DFT results

- tetragonal Ag2CdSnTe4 [I-42m, no. 121]: PET-MAD-S 1.6+D3(BJ) (machine-learned potential) lowest optical phonon frequency at Γ (imaginary shown as negative) 25.60 cm-1
- monoclinic Mg2LaTaO6 [C2/m, no. 12]: r2SCAN ΔHf -3.1 eV atom⁻¹
- rhombohedral Ta2PtCu3 [R-3m, no. 166]: r²SCAN+SOC atomic volume 14 A^3/atom
- orthorhombic TiPdGeSi [Pmn2_1, no. 31]: PBEsol elastic-constant Debye temperature TD 375.0 K
- orthorhombic Cu2In [Cmcm, no. 63], 2 GPa: PBEsol atomic volume 14 A^3/atom
- tetragonal AgGaSe2 [P-4m2, no. 115], +0.8% [110] uniaxial strain: PBEsol (remark: without LO-TO splitting) highest-frequency Γ mode without LO–TO splitting 258 cm-1; vs lab value: unstrained AgGaSe2 (I-42d): highest zone-centre phonon 254.8 cm⁻¹ (Raman scattering)
- tetragonal CdSnGe2As4 [I-4, no. 82]: LDA (remark: doubtful: the cell and its end members may not have kept one structure) mixing energy relative to CdGeAs2 and SnGeAs2 in the I-42d structure 34.60 meV/atom
- monoclinic BiO2 [C2/c, no. 15], +2% [001] uniaxial strain: PET-MAD-S 1.6 (machine-learned potential) atomic volume 14 A^3/atom; vs lab value: unstrained BiO2 (C2/c): volume 13.98 Å³/atom (diffraction)
- rhombohedral Ni2Ag3 [R-3m, no. 166]: PBEsol bulk modulus 151 GPa
- ZnSiS3 [R-3]: r2SCAN ΔHf -0.7 eV atom⁻¹
- trigonal LiAlTe2 [P-3m1, no. 164]: r2SCAN average electron effective mass 0.29 m0
- trigonal CaMoAsO6 [P312, no. 149], in the unit cell of BaMoAsO6: PET-OMat-S (machine-learned potential) (remark: without LO-TO splitting) highest-frequency Γ mode without LO–TO splitting 611 cm-1
- rhombohedral LaCuO3 [R-3c, no. 167], +2.4% [11-20] uniaxial strain, lateral dimensions fixed: PBEsol near-Fermi-level density of states (DOS, window half-width ≈ 0.2 eV) 0.280 states/eV per atom, E_strain 4.654 meV/atom, uniaxial stress (+ tensile, − compressive) 5.569 GPa
- trigonal CeZrPd2Sb2 [P-3m1, no. 164]: PBEsol+SOC (remark: not the ground state) near-Fermi-level density of states (DOS, window half-width ≈ 0.2 eV) 1.848 states/eV per atom, maximum local spin moment 0.451 Bohr magnetons, maximum magnitude of the site-projected orbital moment 0.598 Bohr magnetons
- monoclinic Al4N2PSb [Pm, no. 6]: LDA near-Fermi-level density of states (DOS, window half-width ≈ 0.2 eV) 0.111 states/eV per atom
- tetragonal Cu2HgSiSe4 [I-42m, no. 121], -1.5% isotropic strain within the (001) plane: HISS+SOC calculated smallest valence-to-conduction band gap at the same k-point 1.576 eV, E_strain 2.726 meV/atom, mean in-plane stress σ∥ (positive = tensile) -1.311 GPa